crystal, symmetry, system, theory, remark, result, experiment
cubic Ag2ClBr, No. 227, -, DFT-PBE, -, atomic volume 23.5 Å^3/atom, -
molybdenum(IV) sulfide (MoS2), -, "2D sheet, uniaxially strained by +0.5% along a shortest lattice vector", DFT-PBE, -, "strain energy per atom 0.230 meV/atom; in-plane uniaxial stress (+ tensile, − compressive) 0.609 N/m", -
delafossite YCuO2, R-3m, +0.5% uniaxial strain along [0001], SevenNet-0 (machine-learned potential), -, strain energy per atom 0.241 meV/atom; tension-positive uniaxial stress 0.984 GPa, -
trigonal In5GaP6, No. 157, -, PET-OMAD-S (machine-learned potential), -, C44 27.19 GPa; VRH Poisson's ratio 0.294; estimated Vickers hardness (empirical correlation) 4.757 GPa; v_L (polycrystal) 4.800 km/s; transverse wave speed c_T in a polycrystalline solid 2.590 km/s; Debye temperature derived from elastic moduli 296.6 K, -
rock-salt CsCl, Fm-3m, -, GW (G₀W₀@PBE), -, calculated lowest direct bandgap 7.598 eV, "CsCl (CsCl type, Pm-3m): band gap = 8.3 eV (mostly low-temperature values)"
orthorhombic Mn2HgSn, No. 47, "(100) biaxial strain, ε = +4.5%", DFT-PBE, -, first-shell Sn bond distance (max.) 3.202 Å; strain along the (100) plane normal -4.010 %, -
trigonal NaLi2H3, No. 164, -, PBE+D4, -, calculated lowest direct bandgap 3.861 eV, -
orthorhombic Al3BN4, No. 36, -, DFT-r2SCAN, -, conduction-band effective mass 0.56 m_e, -
orthorhombic TiHfO4, No. 30, -, GW (G₀W₀@PBE), -, calculated lowest direct bandgap 4.970 eV, -
Y2Ge2O5, P-3m1, -, r2SCAN+rVV10+SOC, -, calculated lowest direct bandgap 1.107 eV, -
zinc-blende GeC, F-43m, -, GFN1-xTB (tight binding), -, atomic volume 12.4 Å^3/atom, -
orthorhombic BaPbTi2O6, No. 25, uniaxial [001] strain of +1%, SevenNet-0 (machine-learned potential), doubtful: it relaxed to a cell whose proportions differ from the given one's by over 8%, atomic volume 14.2 Å^3/atom, -
ScAlN2, P3m1, -, HSEsol, -, calculated bandgap 4.50 eV, -
rhombohedral Sn3SiO8, No. 148, -, DFT-PBE, -, calculated lowest direct bandgap 1.060 eV, -
orthorhombic CoVSe4, No. 65, under an applied pressure of 10 GPa, DFT (LDA), -, first-shell Se bond distance (max.) 2.355 Å; ΔV/V_0 -7.271 %, -
tetragonal ThGeS, No. 139, -, PET-MAD-S 1.6 (machine-learned potential), -, lowest Γ-point phonon frequency excluding acoustic modes (imaginary reported as negative) 80.01 1/cm, -
rock-salt indium monoarsenide, -, -, GFN1-xTB (tight binding), -, atomic volume 19.5 Å^3/atom, InAs (F-43m): volume = 27.79 Å³/atom (diffraction)
Al2O3, R3m, -, DFT-PBEsol, -, lattice parameter a 3.020 Å; lattice constant c 17.34 Å; density 3.708 g cm⁻³; average nearest-neighbor distance 1.870 Å, "Al2O3 (corundum, R-3c): density = 3.98 g/cm³"
MgGeZnO3, P3m1, -, MACE-MPA-0 (machine-learned potential), -, lowest Γ-point phonon frequency excluding acoustic modes (imaginary reported as negative) 43.33 1/cm, -
TaAl, C2/m, -, PET-OMAD-S (machine-learned potential), -, atomic volume 16.5 Å^3/atom, -
GeS, -, "sheet, +1.5% uniaxial strain along a shortest lattice vector", DFT-PBE, -, electron affinity (EA) 3.29 eV, -
orthorhombic ZrGeSi2O8, No. 44, -, rigid-ion Morse (force field), without LO-TO splitting, highest phonon wavenumber at q = 0 (without LO–TO splitting) 1086 1/cm, -
Sn2CGe, R3m, -, PET-OMat-S (machine-learned potential), -, atomic volume 22.8 Å^3/atom, -
monoclinic Sn5GeSi2, No. 8, -, SevenNet-l3i5 (machine-learned potential), -, atomic volume 29.9 Å^3/atom, -
NbSi4C3Ge2, P3m1, -, optB86b-vdW, doubtful: it includes the strain energy of another functional's geometry, formation enthalpy 0.09 eV/atom, -
hafnium(IV) selenide (HfSe2), -, 2D sheet, DFT-PBE, -, conduction-band effective mass 0.33 m_e, -
hexagonal Ti3Al3C5, No. 194, -, PET-OMat-S (machine-learned potential), -, atomic volume 10.8 Å^3/atom, -
rhombohedral tetraaluminium tricarbide, No. 166, "(0001) biaxial strain, ε = +4.5%", DFT-PBE, -, calculated lowest direct bandgap 1.818 eV, -
indium mononitride (InN), -, -, GFN1-xTB (tight binding), -, atomic volume 17.4 Å^3/atom, volume = 15.39 Å³/atom (diffraction)
Mn3RhN, Pm-3m, "+3.6% biaxial strain in the (001) plane, other dimensions held", DFT-PBEsol, doubtful, average DOS within approximately ±0.2 eV of the Fermi level 1.445 states/eV per atom; strain energy per atom 56.86 meV/atom; mean biaxial stress (tension positive) 22.96 GPa, -
tetragonal BaPbNb2O6, No. 99, "(001) biaxial strain, ε = -1%", DFT-PBEsol, doubtful, strain energy per atom 3.786 meV/atom, -
WO3, P4/nmm, -1.5% biaxial strain in the (100) plane, DFT-PBEsol, -, atomic volume 13.7 Å^3/atom, unstrained WO3 (P4/nmm): volume = 13.83 Å³/atom (diffraction)